First-principles data

Calculations on Mg4Se3S (R3m) with r²SCAN+rVV10 yield a formation enthalpy of -1.49 eV per atom.

With r²SCAN+U, we obtain for AlTiO₂(BO₃) (P2₁/c, no. 14) a formation enthalpy of -3.11 eV per atom.

With r²SCAN+rVV10, we obtain for Mg₃VS₄ (P6₃/mmc, no. 194) a formation enthalpy of -1.59 eV per atom.

Calculations on BaZnH(BO₃) (P6̄, no. 174) with HSE yield a formation enthalpy of -2.03 eV per atom.

With HSE, we obtain for LaB₃O₆ (Cc, no. 9) a formation enthalpy of -2.84 eV per atom.

Calculations on Mn2Al (I4/mmm) with r²SCAN yield a formation enthalpy of -0.19 eV per atom.

Calculations on LiMnF₃ (P3c1, no. 158) with r²SCAN+U yield a formation enthalpy of -2.99 eV per atom.

Calculations on AgSbTe (C2/c, no. 15) with r²SCAN+rVV10 yield a formation enthalpy of -0.02 eV per atom.

With r²SCAN, we obtain for Zr₃GeB₄ (P6̄m2, no. 187) a formation enthalpy of -0.95 eV per atom.

Calculations on HfZrO₃S (P2₁/c, no. 14) with r²SCAN yield a formation enthalpy of -3.25 eV per atom.

Calculations on TlGe₂Te₃ (P3̄1m, no. 162) with r²SCAN+rVV10 yield a formation enthalpy of -0.11 eV per atom.

Calculations on K2SnNb3O9 (P3m1) with r²SCAN yield a formation enthalpy of -2.56 eV per atom.

Calculations on Be₂ScSbO₆ (R3̄, no. 148) with r²SCAN yield a formation enthalpy of -2.65 eV per atom.

Calculations on LiAl₃ (R3̄m, no. 166) with r²SCAN yield a formation enthalpy of -0.02 eV per atom.

With r²SCAN, we obtain for BaO (F-43m) a formation enthalpy of -2.66 eV per atom. In experiments on BaO (Fm-3m), the formation enthalpy is -548 kJ/mol, or -2.84 eV/atom (quoted experimental value).

With r²SCAN, we obtain for W₃IrC₂ (P6̄m2, no. 187) a formation enthalpy of -0.17 eV per atom.

With r²SCAN, we obtain for BeZrN2 (I-42d) a formation enthalpy of -1.20 eV per atom.

Calculations on K₂NaTe₂I (P6₃/mmc, no. 194) with r²SCAN+rVV10 yield a formation enthalpy of -1.15 eV per atom.

With r²SCAN+rVV10, we obtain for ZnP₈Te (P2₁/m, no. 11) a formation enthalpy of -0.06 eV per atom.

With r²SCAN, we obtain for ScMg₃Pt₄ (Pmma, no. 51) a formation enthalpy of -1.02 eV per atom.

With r²SCAN, we obtain for TaNb₅C₆ (C2/m, no. 12) a formation enthalpy of -0.65 eV per atom.

With r²SCAN+rVV10, we obtain for BiSiSe2 (R-3m) a formation enthalpy of -0.15 eV per atom.

With r²SCAN+rVV10, we obtain for InGa2Al2Sb5 (C2) a formation enthalpy of -0.21 eV per atom.

Calculations on CsScTe₂ (R3̄m, no. 166) with r²SCAN+rVV10 yield a formation enthalpy of -1.48 eV per atom.

With r²SCAN, we obtain for KLuMg₆S₈ (R3̄m, no. 166) a formation enthalpy of -1.76 eV per atom.

Calculations on Cs5Rb4AuO (Cmcm) with r²SCAN yield a formation enthalpy of -0.34 eV per atom.

Calculations on Rb₂Tl₂HgMn₅Te₈ (Pba2, no. 32) with r²SCAN+rVV10 yield a formation enthalpy of -0.65 eV per atom.

With r²SCAN+U, we obtain for K₂NiF₅ (Pnma, no. 62) a formation enthalpy of -2.56 eV per atom.

With r²SCAN+rVV10, we obtain for MgIn₂SiP₄ (I4̄2m, no. 121) a formation enthalpy of -0.43 eV per atom.

Calculations on schafarzikite-type ZnSb₂O₄ with r²SCAN yield a formation enthalpy of -1.48 eV per atom.

Calculations on Cs₂PtTe₂ (Immm, no. 71) with r²SCAN+rVV10 yield a formation enthalpy of -0.98 eV per atom.

Calculations on Rb₂BaGeTe₄ (I4̄2m, no. 121) with r²SCAN+rVV10 yield a formation enthalpy of -1.07 eV per atom.